We ran DFT (PBEsol) on Sn5Ge3Si4 (P3m1) (-1.5% uniaxial strain along [1-100]) and found that its lattice parameter along the a axis is 4.137 Å, its unit cell dimension c is 20.98 Å, its calculated density is 4.873 g/cc, its average nearest-neighbor distance ⟨d_NN⟩ is 2.508 Å, its minimum first-shell distance around Ge is 2.430 Å and its maximum first-shell bond length around germanium is 2.652 Å.
When IrPtGe2 (Pmc21) is calculated with DFT (PBE), the lattice parameter along the a axis is 3.719 Å, the cell length b is 6.268 Å, the unit cell dimension c is 5.600 Å, the calculated density is 13.55 g/cc and the average nearest-neighbor distance ⟨d_NN⟩ is 2.490 Å.
When WMoSe4 (P-3m1) (on the lattice of WMoS4) is calculated with DFT-LDA, the calculated lowest direct band-gap energy E_dir is 1.244 eV. Experimentally, unstrained WMoSe4 (alloy, P63/mmc) has a smallest direct gap of 1.6 eV (80 K, reflectance).
When cubic AlV2O4 (initial structure: Imma) is calculated with DFT-LDA (remark: not the ground state), the mean density of states in a window of roughly ±0.4 eV centred on E_F is 0.592 states/eV per atom.
We ran MACE-MPA-0 (machine-learned potential) on naquite (iron monosilicide) (at 6 GPa) (remark: without LO-TO splitting) and found that its top zone-centre optical mode is 413 1/cm. Experimentally, FeSi (cubic B20, P213) at ambient pressure has a highest zone-centre phonon of 436 cm⁻¹ (Raman scattering).
We ran HSE06 hybrid DFT on cubic Ga4Sb3P (P-43m, #215) (at the lattice parameters of In4Sb3P) and found that its calculated E_g is 0.00 eV.
We ran DFT-LDA on monoclinic Al4As3Sb (Cm, #8) and found that its longitudinal acoustic velocity (polycrystalline average) is 5.529 km/s, its transverse wave speed c_T in a polycrystalline solid is 3.155 km/s and its Debye temperature from elastic wave velocities is 363.2 K.
We ran DFT-LDA on tetragonal CuAl3 (P4/mmm, #123) and found that its mean density of states in a window of roughly ±0.2 eV centred on E_F is 0.284 states/eV per atom, its average Fermi velocity is 10.56 10⁵ m/s, its VRH shear modulus G is 53.89 GPa, its isotropic Young's modulus in the Voigt–Reuss–Hill (VRH) scheme is 137.3 GPa, its total energy with respect to the C2/m structure is -46.26 meV/atom and its Poisson's ratio (Hill) is 0.274.
We ran BLYP on cubic selenium (Pm-3m, #221) and found that its volume per atom is 24.6 Å3/atom. In the lab, Se (P21/c) shows a volume of 30.13 Å³/atom (diffraction).
We ran r2SCAN meta-GGA on trigonal HgZn3S4 (P3m1, #156) ((0001) biaxial strain, ε = -0.75%) and found that its electron band mass is 0.15 m_e.
When Ni3Si (Pm-3m) is calculated with r2SCAN meta-GGA, the average Fermi velocity is 1.708 10⁵ m/s.
We ran r2SCAN meta-GGA on monoclinic HgZnS2 (Cm, #8) ((010) biaxial strain, ε = -0.75%) and found that its E(ε) − E(0) is 0.872 meV/atom and its ⟨σ_∥⟩ (tension positive) is -0.767 GPa.